First-principles data

* silver tetrachloroaurate [C2/c]: HSE06+D3 lattice constant a 12.66 Å, lattice constant b 4.214 Å, lattice constant c 13.13 Å, density 4.820 g/cm³, mean distance to the nearest neighbour 2.362 Å, β of the conventional cell 118.5 ° [measured: b = 4.101 Å (on the paper's own axes)]
* cubic Laves phase Mg₂Th, substitutional La impurity at the Th site, 1 out of 8: PBEsol lattice constant a 8.482 Å, mean distance from the doped site to its 16 nearest neighbours 3.579 Å, change in volume per atom 0.794 %
* Ba₂FeWO₆ double perovskite [Fm3̄m], substitutional Ni impurity at the Fe site, 1 out of 4: r²SCAN lattice constant a 8.099 Å, mean distance from the doped site to its 6 nearest neighbours 2.107 Å, change in volume per atom -0.062 %
* delta′-dititanium nitride: r²SCAN lattice constant a 4.129 Å, lattice constant c 8.853 Å [measured: a = 4.198, c = 8.591 Å (delta', ThSi2 type, 298 K, composition about 38 at.% N)]